Calculated properties

At the DFT-r2SCAN level, La8LuSc5Al2O24 (P-1, triclinic) shows a static dielectric constant of 29.

According to DFT-HSE06, ZnTaNbO6 (Pbcn, orthorhombic) has a static dielectric constant of 46.

At the r2SCAN+rVV10 level, KVCl6 (C2/c, monoclinic) shows a static dielectric constant of 16.

At the DFT-r2SCAN level, Al7O3(PO4)5 (C2, monoclinic) shows a static dielectric constant of 5.

At the DFT-r2SCAN level, Ca2Ga2O5 (Ima2) shows a static dielectric constant of 14.

At the DFT-r2SCAN level, BaRe2O8 (Fddd, orthorhombic) shows a static dielectric constant of 8.

According to DFT-r2SCAN, AlTaO4 (I41/a, tetragonal) has a static dielectric constant of 21.

At the DFT-r2SCAN level, HfB2O5 (Pbcn) shows a static dielectric constant of 8.

At the r2SCAN0 level, Cs4Al2O4(O2) (C2, monoclinic) shows a static dielectric constant of 9.

According to DFT-HSE06, LuTaO4 (P2/c, monoclinic) has a static dielectric constant of 20. When LuTaO4 (P2/c) is measured, the static permittivity is 16.2 (M'-type fergusonite, P2/a, ceramic, 300 K, infrared reflectivity fit).

At the HSEsol level, CaI2Cl4 (Imma, orthorhombic) shows a static dielectric constant of 11.

At the DFT-r2SCAN level, RbNbO3 (P4mm, tetragonal) shows a static dielectric constant of 30. In the lab, RbNbO3 (Amm2) shows a static permittivity of 76 (powder, 200 K, dielectric measurement).

According to r2SCANh, ZnTi3O7 (R3, rhombohedral) has a static dielectric constant of 37.

According to DFT-r2SCAN, Li2ZnS2 (P3m1, trigonal) has a static dielectric constant of 12.

According to r2SCAN+rVV10, Ge5Si3S16 (P1) has a static dielectric constant of 6.

According to DFT-r2SCAN, alpha-PbO2-type SnO2 (Pbcn) has a static dielectric constant of 12. As measured, SnO2 (P42/mnm) has a static permittivity of 9 (ceramic).